First-principles data

Crystal, Space group, System, Functional, Remark, Result, experiment
GaAlN2O8, C2, -, SevenNet-0 (machine-learned potential), without LO-TO splitting, highest optical phonon frequency at Γ 1030 cm⁻¹, -
Eu3Fe2Rh6B6, Fmmm, -, PBE+U, -, net magnetic moment μ 1.22 μB/atom, -
SnO2, Fd-3m, -, GGA-PBEsol, without LO-TO splitting, highest optical phonon frequency at Γ 946 cm⁻¹, "SnO2 (rutile (cassiterite), P42/mnm): highest zone-centre phonon 773 cm⁻¹ (Raman)"
LiIn3O2, R-3m, -, SevenNet-l3i5 (machine-learned potential), doubtful: it relaxed to a cell whose proportions differ from the given one's by over 8%, lowest zone-center optical phonon frequency (negative if imaginary) -146.2 cm⁻¹, -
LiBiSbCl, R3m, pressure: 1 GPa, GGA-PBE, -, unit-cell parameter a 4.105 Å; length of lattice vector c 26.36 Å; mass density 4.832 g cm⁻³; mean nearest-neighbour distance 2.655 Å; average Li-site bond length (4 nearest neighbors) 2.558 Å, -
SrFe2P4O14, P-1, alternating spin-up and spin-down (001) planes, GGA-PBEsol, -, highest spin magnetic moment among all atomic sites 4.040 μ_B; energy difference E − E(FM start) -41.95 meV per Fe atom, -
GeO, -, sheet, HSE06 hybrid DFT, -, calculated bandgap 4.16 eV, -
Sr3Hg, Fm-3m, same cell size and shape as Sr3In, PET-OMAD-S (machine-learned potential), -, lowest zone-center optical phonon frequency (negative if imaginary) 18.21 cm⁻¹, -